Computed values

Formula  Symmetry  System  Method  Remark  Result  measured
HgCd3S3Se  P3m1  on the lattice of HgZn3S3Se  PBE  without LO-TO splitting  maximum zone-center phonon frequency (no LO-TO splitting) 355 cm⁻¹  -
Pb2 S1 Se1  R-3m  shear strain of +3% between the [1-100] and [0001] directions  MACE-MPA-0 (machine-learned potential)  -  total energy per atom referenced to zero strain 2.742 meV atom⁻¹; stress in shear 1.027 GPa  -
Ba2 Fe1 O6 Ta1  P4/mmm  -2.4% axial strain in the [100] direction  MACE-MPA-0 (machine-learned potential)  not the ground state  total energy per atom referenced to zero strain 5.862 meV atom⁻¹; axial stress under uniaxial loading (tensile positive) -5.801 GPa  -
Co2AlSb  Pmn21  -  LDA  -  DOS near E<sub>F</sub> (about ±0.2 eV) 0.759 states/eV per atom  -
Li2 O5 Si2  Ccc2  +1% equibiaxial strain in (001)  PBEsol  -  lattice parameter a 5.891 Å; cell parameter along the b axis 14.84 Å; lattice parameter c 4.765 Å; theoretical density 2.393 g/cc; average nearest-neighbor distance ⟨d<sub>NN</sub>⟩ 1.693 Å; shortest Si–X distance (X in the first shell) 1.595 Å  Li2 O5 Si2 (Ccc2): a = 5.807, b = 14.582, c = 4.773 Å (293 K, diffraction, on the paper's own axes); unstrained Li2 O5 Si2 (orthorhombic, Ccc2): density = 2.454 g/cm³
VB  Fm-3m  -1.5% uniaxial strain along [110]  LDA  -  theoretical density 5.531 g/cc; average nearest-neighbor distance ⟨d<sub>NN</sub>⟩ 2.097 Å; shortest B–X distance (X in the first shell) 2.097 Å; longest B bond length in the first coordination shell 2.108 Å; ⟨ε<sub>⊥</sub>⟩ 0.426 %  unstrained VB (CrB type, Cmcm): density = 5.44 g/cm³ (pycnometry)
Mo1 S2 Te2 W1  P3m1  -  HSE06  -  theoretical minimum direct band gap 1.723 eV  -
Hf2 La2 O5 Se2  I4/mmm  under 4 GPa  r2SCAN+rVV10  -  theoretical minimum direct band gap 2.154 eV  -
Cs1 F6 K1 Mo1  F-43m  -  PET-OMat-S (machine-learned potential)  -  volume per atom 20.6 Å^3/atom  -
Ca4 Cd1 Li2 Zn1  R-3m  +1.5% equibiaxial strain in (0001)  PBEsol  -  volume per atom 27.4 Å^3/atom  -
HgCd5Te6  Cm  -  r2SCAN  -  direction-averaged hole mass m<sub>h</sub> (harmonic mean) 0.165 mₑ  -
Cl2 Cs1 Na1  R-3m  +1.5% equibiaxial strain in (0001)  HSE06@PBE  -  theoretical minimum direct band gap 5.803 eV  -
C1 Ge3 Si3 Sn1  Cm  -  GFN1-xTB (tight binding)  -  volume per atom 20.1 Å^3/atom  -
EuMnO2  R-3m  +2% biaxial strain in the (0001) plane  PBE  not the ground state  volume per atom 13.9 Å^3/atom  -
Hf1 O8 Ti1 V2  Cmm2  -  r2SCAN  -  volume per atom 10.7 Å^3/atom  -
Hf1 O8 Zr3  C2/m  -  r2SCAN  -  volume per atom 10.9 Å^3/atom  -